Q: What does DFT (r2SCAN) give for the (010) HfIrZn surface (Cmcm)?
A: The work function φ is 4.28 eV.

Q: What does DFT (r2SCAN) give for Ba₄O₁₀Sn₃ (C2/c)?
A: The density ρ is 5.52 g/cm³ and the atomisation energy per atom is 5.03 eV per atom.

Task: estimate the DFT (r2SCAN) result for CPt₂₆Rh₆ (Pm-3m).
Answer: net magnetic moment μ 0.40 μB/atom

Q: What does DFT (r2SCAN) give for Gd₆O(CO₃)₆(OH)₄ (P3)?
A: The average volume per atom is 10.4 Å3/atom.

Q: What does r²SCAN+rVV10 give for CsF₃Tl (Fm-3m)?
A: The density ρ is 6.12 g/cm³, the E_hull (compound itself excluded from the hull) is 6 meV atom⁻¹ and the atomisation energy per atom is 3.63 eV per atom.

Task: estimate the DFT (r2SCAN) result for the (021) Hf₂₃N₁₆O₂₄Ti surface (Pmm2).
Answer: surface energy 1.21 J/m²

Task: estimate the hybrid DFT (HSE06) result for Al₂Ca₄Ga₄O₁₄ (Cm).
Answer: calculated minimum direct energy gap 4.72 eV, bandgap calculated with spin–orbit coupling (SOC) 4.68 eV, density ρ 3.25 g/cm³ and E_hull (compound itself excluded from the hull) 23 meV atom⁻¹

Q: What does DFT-PBEsol give for Hf (I-43d)?
A: The density ρ is 13.76 g/cm³, the E_hull (compound itself excluded from the hull) is 96 meV atom⁻¹ and the Fermi-level density of states is 1.44 per eV per atom.
Experimentally, Hf (hcp, P63/mmc) has a density of 13.3 g/cm³ (298 K).

Q: What does r²SCAN+rVV10 give for Cs₃KO₆Te₂ (P-3m1)?
A: The conduction-band density of states effective mass is 2.52 m_0, the hole density-of-states effective mass is 13.74 m_0, the smallest splitting between the lowest and next conduction bands near the conduction band minimum is 0.00 eV, the electron effective mass in the lightest direction is 1.11 m_0, the m*e along the heaviest axis is 4.22 m_0 and the magnitude of the exchange splitting of the conduction band edge is 0.00 eV.

Task: estimate the RPA on RPBE's orbitals, for r²SCAN's lowest face result for VW (Fd-3m).
Answer: γ_RPA 3.30 J/m²

Task: estimate the DFT (r2SCAN) result for the H interstitial in PtSn₄ (Ccce).
Answer: binding energy (BE) of one additional H atom -0.68 eV, relaxation volume Ω_rel of an interstitial hydrogen atom 7.4 Å³ and total magnetic moment of the cell with one extra H atom relative to the pristine cell 0.00 μB

Q: What does DFT (r2SCAN) give for the (10-1) Cs₅Ge₃ surface (C2) (remark: perhaps lowered by a distortion)?
A: The surface energy is 0.16 J/m².

Task: estimate the DFT (r2SCAN) result for the (110) BIr₃Y surface (Cm) (remark: on the YIr2 side of (110), with the saddle 0.18 eV below the gas).
Answer: energy barrier for dissociating gaseous N₂ on the surface (r²SCAN) 0.00 eV

Task: estimate the r²SCAN+rVV10 result for LaSbSe₄Sr (Pnma).
Answer: shear modulus 26 GPa and elastic modulus 66 GPa

Task: estimate the hybrid DFT (HSE06) result for CuIn₂PS₂ (I-4m2).
Answer: calculated band gap 1.04 eV

Q: What does DFT (r2SCAN) give for N₄Si₃ (C2/m)?
A: The average volume per atom is 11.1 Å3/atom.
As measured, N4Si3 (P63/m) has a volume of 10.42 Å³/atom (diffraction).

Task: estimate the DFT (r2SCAN) result for Be₁₅Co₈Ti₆ (Fm-3m).
Answer: density ρ 4.94 g/cm³, E_hull (compound itself excluded from the hull) 21 meV atom⁻¹, atomisation energy per atom 4.52 eV per atom and Fermi-level density of states 0.64 per eV per atom

Q: What does DFT (r2SCAN) give for orthorhombic perovskite NaO₃Pa?
A: The ΔHf is -3.33 eV per atom.

Task: estimate the DFT (r2SCAN) result for Co₂Pt₃ (I4/mmm).
Answer: net magnetic moment μ 1.06 μB/atom

Task: estimate the DFT (r2SCAN) result for Al₈CsKLa₂Mg₈N₁₆ (I4/m) (spin-paired calculation).
Answer: ΔHf -1.23 eV per atom

Q: What does DFT (r2SCAN) give for Hf₃N₅RbTi (P3m1)?
A: The density ρ is 9.48 g/cm³, the atomisation energy per atom is 6.44 eV per atom and the Fermi-level density of states is 0.154 per eV per atom.

Task: estimate the DFT (r2SCAN) result for HfO₃Sr (Pnma).
Answer: hole self-trapping energy 0.55 eV and depth of the in-gap state of the self-trapped hole 1.61 eV

Task: estimate the DFT (r2SCAN) result for Ca₂O₁₂Si₃ThZn₂ (I4₁/acd).
Answer: density ρ 5.23 g/cm³, E_hull (compound itself excluded from the hull) 47 meV atom⁻¹ and atomisation energy per atom 6.07 eV per atom

Q: What does DFT (r2SCAN) give for CaIn₂S₄ (Cccm)?
A: The average volume per atom is 24.5 Å3/atom.
In experiments on CaIn2S4 (Fd-3m), the volume is 22.33 Å³/atom (diffraction).

Task: estimate the DFT (r2SCAN) result for Ca₃LiO₆Sb (R-3c).
Answer: shear modulus 56 GPa and elastic modulus 142 GPa

Q: What does DFT (r2SCAN) give for Cs2Au3Si4O8 (P6/mmm)?
A: The density ρ is 5.19 g/cm³, the E_hull (compound itself excluded from the hull) is 74 meV atom⁻¹, the atomisation energy per atom is 5.33 eV per atom and the Fermi-level density of states is 0.12 per eV per atom.

Task: estimate the r²SCAN+rVV10 result for CdS2 (Pbca).
Answer: shear modulus 24 GPa and elastic modulus 64 GPa

Task: estimate the the study of a defect (r²SCAN, against HSE06's band edges, with one trapped carrier's self-interaction removed) result for a Be dopant on an Al site in AlInS₃ (P6₁).
Answer: E_f(defect) at EF = (EV + EC)/2 for the most favorable chemical potentials 0.61 eV

Task: estimate the TDDFT on the F centre (PBE0, in an embedded cluster) result for Na₂O (Fm-3m).
Answer: mean F-center absorption energy (TDDFT) 3.24 eV, F-centre excitation energy (lowest band component, TD-DFT) 3.24 eV and splitting of the F-center band components at the TD-DFT level 0.00 eV

Task: estimate the DFT (r2SCAN) result for B₁₀Ti₁₁ (Cmmm).
Answer: shear modulus 181 GPa and elastic modulus 419 GPa

Task: estimate the DFT (r2SCAN) result for Cu2SiS3 (Imm2) (no spin).
Answer: ΔHf -0.54 eV per atom

Task: estimate the r²SCAN+rVV10 result for CoH₂O₄Tl (Pc).
Answer: average volume per atom 9.7 Å3/atom